First-principles data

W (space group Im-3m), +1% uniaxial strain along [111], other dimensions held by r2SCAN → density of electronic states g(E) within roughly 0.2 eV on either side of the Fermi level 0.400 states/eV per atom, average band velocity magnitude at E<sub>F</sub> 8.502 10⁵ m/s, Drude plasma energy ħω_p averaged over directions 7.412 eV, Drude plasma frequency for light polarized in the basal plane 7.433 eV, Drude plasma frequency for light polarized along c 7.370 eV, ρ<sub>0λ</sub> averaged over transport directions 9.074 10⁻¹⁶ Ω m² [measured: W (Im-3m): product of resistivity and mean free path 10.1 10⁻¹⁶ Ω m² (film, by Fuchs' model, Fuchs-Sondheimer fit of resistivity against thickness); unstrained W (Im-3m): plasma energy 6.2 eV (295 K, Drude fit), plasma energy 7 eV (infrared surface-wave interferometry), plasma energy 6.4 eV]
BrTeTl<sub>3</sub> (space group C2/m), under biaxial strain of +3% in the (100) plane, other dimensions fixed by evGW@r2SCAN → theoretical direct gap E<sub>g</sub>,dir 1.471 eV
Se<sub>6</sub>Sn<sub>2</sub>Ti (space group C2/m) by HSE06+D3(BJ) → theoretical direct gap E<sub>g</sub>,dir 0.901 eV
SrMg2PtSn (space group Fmm2) by r2SCAN → density of electronic states g(E) within roughly 0.4 eV on either side of the Fermi level 0.482 states/eV per atom
rutile O<sub>2</sub>Sn by GW (G0W0@r2SCAN) → theoretical E<sub>gap</sub> 3.03 eV [measured: band gap 3.6 eV (tetragonal)]
CaAl2Si2-type As<sub>2</sub>BaMg<sub>2</sub> (space group P-3m1) by r2SCAN → formation energy -1.16 eV per atom
PbSnTe<sub>2</sub> (space group R3m), ε_[1-100] = -1.2%, uniaxial by HISS → volume 34.9 A^3/atom
BCuSe<sub>2</sub> (space group I-42d), at the lattice parameters of CuBS<sub>2</sub> by HSE06 → theoretical E<sub>gap</sub> 1.88 eV
Ba2Br5 (space group Ibam) by optPBE-vdW → volume 33.7 A^3/atom
Al<sub>4</sub>As<sub>3</sub>GaNP (space group Cm) by GW (G0W0@HSE06) → theoretical E<sub>gap</sub> 1.68 eV
TiPd7 (space group Fm-3m), +1.5% biaxial strain in the (001) plane by PBEsol → theoretical E<sub>gap</sub> 0.00 eV
As<sub>3</sub>Cs<sub>4</sub>PZn<sub>4</sub> (space group Imm2) by r2SCAN → theoretical E<sub>gap</sub> 0.72 eV
NiCuBi2 (space group P-3m1) by HISS → density of electronic states g(E) within roughly 0.2 eV on either side of the Fermi level 0.290 states/eV per atom, average band velocity magnitude at E<sub>F</sub> 9.956 10⁵ m/s, G<sub>H</sub> 35.04 GPa, modulus of elasticity (Hill average) 92.59 GPa, second-order elastic constant C<sub>11</sub> 136.1 GPa, second-order elastic constant C<sub>12</sub> 72.36 GPa
TaMoRu3Ir3 (space group P-6m2) by PET-OMAD-S (machine-learned potential) → volume 14.2 A^3/atom
Ba<sub>3</sub>O<sub>9</sub>Sc<sub>4</sub> (space group R-3), +1.5% (11-20) biaxial strain by r2SCAN → strain perpendicular to the (11-20) plane -0.846 %
Ag<sub>3</sub>As<sub>2</sub>O<sub>8</sub>Sc (space group C2/m), ε_[010] = +2%, uniaxial by HSE06 → theoretical E<sub>gap</sub> 2.65 eV